elpasolite Rb2KScF6 in Fm-3m
functional: DFT-HSE06
calculated electronic band gap: 8.79 eV

Ti(PO<sub>4</sub>)Cl in P4/nmm
functional: r²SCAN+rVV10
mass density: 2.94 g/cc
energy relative to the most stable decomposition products: 9 meV per atom
cohesive energy (E<sub>coh</sub>): 5.67 eV atom⁻¹

RuCsO3 in P-6m2
functional: DFT-r2SCAN
calculated smallest valence-to-conduction band separation at the same k-point: 1.19 eV

Pb<sub>2</sub>ReO<sub>4</sub>F<sub>3</sub> in P1
functional: r²SCAN+rVV10
mass density: 7.95 g/cc
cohesive energy (E<sub>coh</sub>): 4.94 eV atom⁻¹

cesium lithium bromide (CsLi<sub>2</sub>Br<sub>3</sub>) in Cmcm
functional: r²SCAN+rVV10
magnetic moment per atom: 0.00 μB/atom

KVMoF6 in Pmmm
functional: r²SCAN+U
formation energy from the elements: -2.93 eV atom⁻¹

thortveitite-type calcium pyroarsenate
functional: DFT-r2SCAN
mass density: 3.59 g/cc
cohesive energy (E<sub>coh</sub>): 4.98 eV atom⁻¹

CuCrS2 in R3m
functional: DFT-HSE06
calculated smallest valence-to-conduction band separation at the same k-point: 2.21 eV
measured: CuCrS2 (R3m): smallest direct gap = 1.21 eV (nanostructure, UV-vis-NIR absorption)

LiSbO2 in P21/c
functional: DFT-PBE
average volume per atom: 15.8 Å^3/atom

SrMnRhO6 in P312
functional: r²SCAN+U
average volume per atom: 13.2 Å^3/atom

lutetium hafnium tantalum oxide (LuHfTaO<sub>6</sub>) in Pmn2<sub>1</sub>
functional: DFT-HSE06
calculated electronic band gap: 5.15 eV

NaBiAl2O6 in R3
functional: DFT-r2SCAN
clamped-ion permittivity ε<sub>∞</sub> computed with the r2SCAN functional: 4.25

Ni6PdPt in P-6m2
functional: DFT-PBE
magnetic moment per atom: 0.61 μB/atom

chromium(III) arsenate in P-42<sub>1</sub>m
functional: PBE+U
formation energy from the elements: -1.85 eV atom⁻¹
measured: CrAsO4 (phase not stated): formation enthalpy = -1062.1 kJ/mol (298.15 K)

hafnium trisulfide in P6<sub>3</sub>/mmc
functional: r²SCAN+rVV10
mass density: 5.21 g/cc
energy relative to the most stable decomposition products: 685 meV per atom
cohesive energy (E<sub>coh</sub>): 4.69 eV atom⁻¹
density of states at the Fermi level: 0.88 per eV per atom
measured: HfS3 (P21/m): density = 5.7 g/cm³

inverse perovskite TlCa$_3$N
functional: DFT-r2SCAN
magnetic moment per atom: 0.00 μB/atom

Ti4RuSi3 in I4/mcm
functional: DFT-PBE
magnetic moment per atom: 0.00 μB/atom

strontium lanthanum fluoride (SrLaF<sub>5</sub>) in P4/mmm
functional: r²SCANh
magnetic moment per atom: 0.00 μB/atom

cubic cesium tin tribromide, start: r²SCAN
functional: G0W0@r²SCAN
min. E<sub>g</sub>^dir (G0W0, r2SCAN start): 1.16 eV
ΔE<sub>g</sub> (direct minus fundamental, G0W0 from r²SCAN): 0.00 eV

strontium bismuth iron oxide (Sr<sub>2</sub>BiFeO<sub>6</sub>) in R32
functional: r²SCAN+U
calculated electronic band gap: 0.71 eV

barium palladium fluoride (Ba<sub>2</sub>PdF<sub>6</sub>) in Cmce
functional: DFT-r2SCAN
mass density: 5.01 g/cc
energy relative to the most stable decomposition products: -3 meV per atom
cohesive energy (E<sub>coh</sub>): 4.77 eV atom⁻¹

calcium indium phosphide (Ca<sub>3</sub>InP<sub>3</sub>) in Pnma
functional: DFT-r2SCAN
mass density: 3.22 g/cc
energy relative to the most stable decomposition products: -15 meV per atom
cohesive energy (E<sub>coh</sub>): 3.85 eV atom⁻¹
measured: density = 3.25 g/cm³ (orthorhombic, X-ray density)

murdochite (PbCu<sub>6</sub>O<sub>8</sub>)
functional: DFT-r2SCAN
mass density: 6.03 g/cc
energy relative to the most stable decomposition products: 13 meV per atom
cohesive energy (E<sub>coh</sub>): 4.04 eV atom⁻¹
measured: density = 6.1 g/cm³ (murdochite, calculated from unit cell, X-ray)

InCo2NaSe4 in P-3m1
functional: r²SCAN+rVV10
average volume per atom: 22.4 Å^3/atom

L10 NbIr
functional: the RPA on formation and cohesion (on PBEsol's orbitals)
formation energy from exact exchange plus RPA correlation (EXX+RPA): -0.58 eV atom⁻¹

sodium gallium aluminum telluride (Na<sub>2</sub>GaAlTe<sub>4</sub>) in I-42m
functional: DFT-HSE06
calculated smallest valence-to-conduction band separation at the same k-point: 1.46 eV

lutetium yttrium silver selenide (LuYAg<sub>2</sub>Se<sub>4</sub>) in R-3m
functional: r²SCAN+rVV10
formation energy from the elements: -1.36 eV atom⁻¹

Co2CrSi in I4/mmm
functional: DFT-PBE
maximum local magnetic moment: 1.85 μ_B
saturation magnetic polarisation J<sub>s</sub>: 0.00 T
modulus of the electron spin polarization P(E<sub>F</sub>): 0.0 %
min(E<sub>non</sub>-FM) − E<sub>FM</sub>: -49.1 meV per magnetic atom

sodium ruthenium phosphide (NaRuP) in P4/nmm, spin-paired calculation
functional: DFT-r2SCAN
compression modulus: 75 GPa

Tl2MnCl6 in Fm-3m
functional: DFT-r2SCAN
magnetic moment per atom: 0.00 μB/atom

iron chromium vanadium oxide (FeCrVO<sub>7</sub>) in Pm
functional: DFT-PBE
calculated electronic band gap: 1.27 eV

CsMn<sub>2</sub>(PO<sub>4</sub>)<sub>2</sub> in I-4
functional: DFT-r2SCAN
average volume per atom: 17.9 Å^3/atom